{"formula": "WZ indium phosphide", "case": "+1.5% [0001]/[11̄00] shear strain", "xc": "RS-DDH", "computed direct band gap [eV]": 1.202, "lab value": "InP (P63mc): band gap = 1.42 eV (nanostructure, 300 K, photoluminescence)"}
{"formula": "VCu₂NaS₄", "sg": "P4̄2m, tetragonal", "case": "uniaxial strain ∥ [110]: +2.4%, transverse dimensions constant", "xc": "PBEsol+DMFT", "largest lasting magnetic moment of any d shell in the paramagnetic regime [μ_B]": 0.010, "largest instantaneous d-shell magnetic moment [μ_B]": 1.697}
{"formula": "Cu3NS4", "sg": "I-42m", "xc": "DFT (PBEsol)", "average volume per atom [Å3/atom]": 15.2}
{"formula": "Ga₄AuAg₂", "sg": "C2/m, monoclinic", "xc": "DFT (PBEsol)", "density of electronic states g(E) within roughly 0.2 eV on either side of the Fermi level [states/eV per atom]": 0.314, "Hill-averaged shear modulus G_H [GPa]": 14.41, "polycrystalline Young's modulus (Hill) [GPa]": 40.18, "ν_H": 0.395, "longitudinal sound velocity v_l (polycrystalline) [km/s]": 2.986, "aggregate shear-wave velocity V_S [km/s]": 1.247}
{"formula": "AuSrO₂", "sg": "C2/m, monoclinic", "case": "uniaxial strain ∥ [010]: -1.5%, transverse dimensions constant", "xc": "WC", "ΔE vs. the undeformed cell [meV/atom]": 1.980, "tension-positive uniaxial stress [GPa]": -2.840}
{"formula": "C₃S₈", "sg": "P1̄, triclinic", "xc": "rVV10", "formation energy [eV atom⁻¹]": 0.08}
{"formula": "Cs₂MnBr₄ (cesium tetrabromomanganate(II))", "sg": "I4/mmm, tetragonal", "xc": "HSE06 hybrid DFT", "remark": "not the ground state", "average volume per atom [Å3/atom]": 38.0, "lab value": "Cs2MnBr4 (Pnma): volume = 38.27 Å³/atom (diffraction)"}
{"formula": "GaCuBeSe₃", "sg": "Cc, monoclinic", "case": "+0.5% equibiaxial strain in (001)", "xc": "HSE06 hybrid DFT", "unit cell dimension a [Å]": 6.714, "lattice parameter b [Å]": 11.63, "c-axis length [Å]": 6.660, "crystallographic density D_x [g/cm3]": 5.138, "mean nearest-neighbour distance [Å]": 2.286, "smallest first-neighbour distance of beryllium [Å]": 2.201}